DFT results

Compound	Symmetry	System	Functional	Remark	Result	observed
CaC2-type lanthanum dicarbide	-	-	DFT (PBEsol)	-	density 5.471 g/cm³; average nearest-neighbor distance ⟨d_NN⟩ 1.735 Å; a-axis length 3.892 Å; lattice constant c 6.528 Å; mean distance between the lanthanum site and the 10 closest atoms 2.785 Å	density = 5.29 g/cm³ (tetragonal, 298 K), a = 3.934, c = 6.572 Å (diffraction)
CuAu-ordered AsGa2P	-	-	GFN1-xTB (tight binding)	-	average volume per atom 23.2 Å^3/atom	-
Al4P3Sb	No. 215	-	DFT-LDA	-	calculated band-gap energy 0.50 eV	-
zinc-blende BeS	F-43m	+0.8% uniaxial strain along [111]	DFT (PBEsol)	-	average volume per atom 14.3 Å^3/atom	-
cubic boron nitride	-	-	GW (G0W0 from PBE)	-	calculated min. direct gap 11.00 eV	BN (hexagonal (layered), P63/mmc): smallest direct gap = 6.42 eV (film, 300 K, photocurrent excitation spectroscopy)
K2S	Fm-3m	-	DFT (PBEsol)	-	a-axis length 7.343 Å; density 1.849 g/cm³; average nearest-neighbor distance ⟨d_NN⟩ 3.180 Å; mean nearest-neighbour (NN) distance of potassium for a coordination number of 4 3.180 Å	a = 7.39 Å (fluorite, X-ray diffraction), density = 1805 kg/m³ (287 K)
TiNi2Sn	Fm-3m	-	r2SCAN+rVV10	doubtful: it includes the strain energy of another functional's geometry	heat of formation -0.47 eV atom⁻¹	formation enthalpy = -187 kJ/mol (298 K, direct reaction calorimetry)
face-centered cubic titanium	-	-	DFT (PBEsol)	-	density 4.793 g/cm³; average nearest-neighbor distance ⟨d_NN⟩ 2.862 Å; a-axis length 4.048 Å; mean distance between the titanium site and the 12 closest atoms 2.862 Å	Ti (fcc, Fm-3m): a = 4.116 Å (film, nanostructure, nanocrystalline, ECR plasma sputtered on NaCl, X-ray and electron diffraction); Ti (hexagonal, P63/mmc): density = 4508 kg/m³
RhAl (rhodium aluminide)	No. 194	-	DFT (r2SCAN)	-	mean density of states in a window of roughly ±0.2 eV centred on E_F 0.642 states/eV per atom; arithmetic mean of the Voigt and Reuss shear moduli 73.80 GPa; isotropic Young's modulus in the Voigt–Reuss–Hill (VRH) scheme 196.0 GPa; elastic modulus C11 280.5 GPa; elastic modulus C12 102.8 GPa; elastic modulus C13 154.9 GPa	-
TiNbC2	R-3m	-	DFT-LDA	doubtful: it includes the strain energy of another functional's geometry	heat of formation -0.81 eV atom⁻¹	-
Al2As2InN	No. 119	-	DFT-LDA	-	heat of formation -0.43 eV atom⁻¹	-
AlB2-type zirconium diboride	-	(10-10) plane strained biaxially by -0.5%	DFT (PBE)	-	mean density of states in a window of roughly ±0.2 eV centred on E_F 0.103 states/eV per atom	-